{"formula": "LaMoO4", "sg": "I4_1/a, #88", "xc": "GGA-PBEsol", "average volume per atom [Å³ per atom]": 13.9}
{"formula": "CrO8RbS2", "sg": "P-3, #147", "case": "+3.6% shear strain between [0001] and [1-100]", "xc": "TASK", "net spin moment [μB/atom]": 0.25, "experiment": "unstrained CrO8RbS2 (P-3): saturation moment per atom 0.25 μB (powder, 1.8 K, magnetisation against field)"}
{"formula": "MgSSnTe", "sg": "Amm2, #38", "xc": "r²SCAN", "enthalpy of formation [eV per atom]": -0.69}
{"formula": "Ge2Nb2Si4W", "sg": "C2/m, #12", "case": "+3% uniaxial strain along [001]", "xc": "r²SCAN", "length of lattice vector a [Å]": 12.93, "b-axis length [Å]": 3.269, "c [Å]": 8.392, "mass per unit volume [g/cm³]": 7.710, "mean nearest-neighbor separation [Å]": 2.661, "shortest W–neighbor distance in the first coordination shell [Å]": 2.663}
{"formula": "Li3MgRu4Zn4", "sg": "Cm, #8", "xc": "BLYP", "D(E) averaged from about 0.4 eV below to about 0.4 eV above EF [states/eV per atom]": 0.506}
{"formula": "S2Se5Sn4Te", "sg": "P3m1, #156", "xc": "rev-vdW-DF2", "enthalpy of formation [eV per atom]": -0.33}
{"formula": "Ag2AsBaSbSr", "sg": "Imm2, #44", "xc": "r²SCAN", "calculated band-gap energy [eV]": 0.00}
{"formula": "CrInPt2", "sg": "P4/mmm, #123", "xc": "GGA-PBEsol", "shear sound speed (polycrystalline) [km/s]": 2.308, "θD from elastic constants [K]": 306.1}
{"formula": "NbPd12Sb2Zr", "sg": "I4/mmm, #139", "case": "+1.6% uniaxial strain along [100]", "xc": "HSE", "D(E) averaged from about 0.4 eV below to about 0.4 eV above EF [states/eV per atom]": 0.358}
{"formula": "Mo3V", "sg": "Fm-3m, #225", "case": "at 5 GPa", "xc": "SevenNet-0 (machine-learned potential)", "average volume per atom [Å³ per atom]": 15.0}
{"formula": "MgPd2Zr", "sg": "Cmmm, #65", "case": "+4.5% biaxial strain in the (100) plane, other dimensions held", "xc": "PET-OMAD-S (machine-learned potential)", "remark": "doubtful: it relaxed to a cell whose proportions differ from the given one's by over 8%", "strain-induced change in total energy [meV atom⁻¹]": 44.65, "mean biaxial stress (tension positive) [GPa]": 8.604}
{"formula": "Nb3O10V", "sg": "Pm, #6", "xc": "HISS", "me* [m0]": 1.90}